{"compound": "GeInSbTe4", "space_group": "R3m, No. 160", "system": "atomically thin sheet, 1-layer-thick film", "method": "LDA", "remark": "doubtful", "electron affinity [eV]": 5.05}
{"compound": "InSSb", "space_group": "C2/m, No. 12", "method": "PET-OMat-S+D3(BJ) (machine-learned potential)", "bulk modulus B [GPa]": 21}
{"compound": "AlS6Y4", "space_group": "C2, No. 5", "method": "r²SCAN", "average DOS within approximately ±0.4 eV of the Fermi level [states/eV per atom]": 0.399, "energy relative to the composition-weighted average of Al5S6 and Y5S6 in their C2/m forms [meV atom⁻¹]": 71.86}
{"compound": "TeTi5", "space_group": "Cmmm, No. 65", "method": "r²SCAN", "lattice parameter a [Å]": 4.018, "cell length b [Å]": 13.18, "c-axis lattice parameter [Å]": 4.006, "calculated density [g/cm3]": 5.743, "mean nearest-neighbour distance [Å]": 2.837, "shortest interatomic distance [Å]": 2.837}
{"compound": "BeCd2O3", "space_group": "Cmc21", "method": "SevenNet-l3i5 (machine-learned potential)", "volume per atom [Å³ per atom]": 12.5}
{"compound": "Cl2CrO2Tl", "space_group": "Pmm2, No. 25", "method": "vdW-DF2", "maximum atom-resolved spin moment [μ_B]": 2.774}
{"compound": "HfS2Se2Zr", "space_group": "P2/m, No. 10", "system": "bismuth substituting for selenium (next to 3 Zr), 1 out of 8", "method": "SCAN+rVV10", "remark": "doubtful: it includes the strain energy of another functional's geometry", "substitution energy [eV]": 2.85}
{"compound": "AuCuPd4", "system": "slab cut parallel to the (110) plane, ~12 Å thick, outermost Au replaced by Cd", "method": "r²SCAN", "workfunction [eV]": 4.87}
{"compound": "AlNaSi", "space_group": "P4/nmm, No. 129", "system": "neutral sodium vacancy, 24-atom supercell", "method": "SCAN", "remark": "doubtful", "average DOS within approximately ±0.4 eV of the Fermi level [states/eV per atom]": 0.166}
{"compound": "ordered Cd0.75Zn0.25Se", "space_group": "P-43m, No. 215", "system": "neutral interstitial zinc, relative to the pure elements, supercell of 32 atoms", "method": "r²SCAN", "formation energy E_f [eV]": 2.11}
{"compound": "ordered PbSe0.5Te0.5(100)", "space_group": "Pmmn, No. 59", "system": "13.3 Å thick film", "lab value": "bulk PbSe0.5Te0.5 (alloy, Fm-3m): band gap = 0.3 eV (300 K, optical gap)", "method": "HSE06", "calculated Eg [eV]": 1.13}
{"compound": "MgO3V(110)", "space_group": "Cmcm, No. 63", "system": "9.3 Å thick film", "method": "LDA", "remark": "doubtful: it includes the strain energy of another functional's geometry", "γ_surf [J/m2]": 1.47}
{"compound": "Nb4NiInC2", "space_group": "P-6m2", "system": "Pt substituting for Ni, 1 in 4", "method": "PBEsol", "average DOS within approximately ±0.4 eV of the Fermi level [states/eV per atom]": 0.494}
{"compound": "HfNi2Ti2Zr3", "space_group": "I4mm, No. 107", "method": "r²SCAN", "calculated density [g/cm3]": 7.680, "mean nearest-neighbour distance [Å]": 2.804, "lattice parameter a [Å]": 4.459, "c-axis lattice parameter [Å]": 14.47, "mean separation ⟨d⟩ between hafnium and its 13 closest neighbors [Å]": 2.975, "mean separation ⟨d⟩ between zirconium and its 13 closest neighbors [Å]": 2.995}
{"compound": "Nb2Sn3", "space_group": "Cmce, No. 64", "method": "PBEsol", "volume per atom [Å³ per atom]": 20.9}
{"compound": "alpha-TeVO4", "space_group": "P21/c", "method": "r²SCAN", "shortest interatomic distance [Å]": 1.693}